DFT results

H₂IK (Pmmn) was studied in optB88-vdW, where its average electron effective mass equals 0.44 m₀.

B2 RuAl (Pm-3m) (+1% biaxial strain in the (110) plane) was studied in rSCAN, where its N(E) within ~0.2 eV of EF equals 0.778 states/eV per atom and its mean Fermi speed equals 5.670 10⁵ m/s.

Within HSE06, CsCuSe (Cmcm) is found to have a calculated lowest direct bandgap of 2.540 eV.

CaF2-type platinum dialuminide was studied in TM, where its cell volume per atom equals 17 Å3/atom. As measured, it has a volume of 17.20 Å³/atom (diffraction).

Au₄BiIn₂Sb (Fmmm) was studied in PBEsol, where its lowest zone-centre optic mode frequency (negative when imaginary) equals 20.75 cm⁻¹.

Within SevenNet-0 (machine-learned potential), CrB-type niobium monoboride (-1.6% equibiaxial strain in (001)) is found to have a cell volume per atom of 11 Å3/atom. In the lab, unstrained NbB (Cmcm) shows a volume of 11.39 Å³/atom (diffraction).

Within HLE17, ordered Mg₀.₄Hg₀.₆S₀.₂Te₀.₈ (R3m) is found to have a calculated lowest direct bandgap of 0.214 eV.

Au₃Ta (P6̄m2) was studied in PBEsol, where its N(E) within ~0.2 eV of EF equals 0.444 states/eV per atom, its mean Fermi speed equals 6.136 10⁵ m/s, its ħω_p (directional average) equals 5.653 eV, its ab-plane unscreened plasma frequency equals 6.071 eV, its free-carrier plasma energy in the c direction equals 4.707 eV and its (ρλ)_avg over directions equals 11.26 10⁻¹⁶ Ω m².

Ag₂BGaSSe₃ (P1) (+1% equibiaxial strain in (001)) was studied in PBEsol, where its energy difference ΔE with respect to the unstrained lattice equals 0.871 meV atom⁻¹ and its average in-plane stress (σxx + σyy)/2 (tensile > 0) equals 0.678 GPa.

Within HSE06, CaCuIrLa (P3m1) is found to have an E_form of -0.4 eV/atom.

ordered AlP₀.₅As₀.₅ (Pmc2₁) ([100] axis strained uniaxially by +1%) was studied in LDA, where its calculated band gap Eg equals 1.6 eV.

CSi₇ (P4̄m2) (-0.8% equibiaxial strain in (110)) was studied in PBEsol, where its N(E) within ~0.2 eV of EF equals 0.061 states/eV per atom, its energy difference ΔE with respect to the unstrained lattice equals 1.372 meV atom⁻¹ and its average in-plane stress (σxx + σyy)/2 (tensile > 0) equals -1.582 GPa.

Within PBEsol, Ru5TiSi4 (P4/mmm) is found to have a ρ(300 K) of 11 μΩ cm.

C₄Si₃Zr (P4̄m2) was studied in GFN1-xTB (tight binding) (remark: doubtful: the cell is unstable against strain in DFT), where its stiffness matrix element C11 equals 346.9 GPa, its stiffness matrix element C12 equals 62.08 GPa, its stiffness matrix element C13 equals 124.3 GPa, its stiffness matrix element C33 equals 236.3 GPa and its stiffness matrix element C44 equals -5.00 GPa.

Ba₂In₄O₉Sr (R32) was studied in PBEsol, where its average electron effective mass equals 0.27 m₀.

NNi₆Zn₂ (P4/mmm) was studied in LDA (remark: doubtful: it includes the strain energy of another functional's geometry), where its E_form equals -0.2 eV/atom.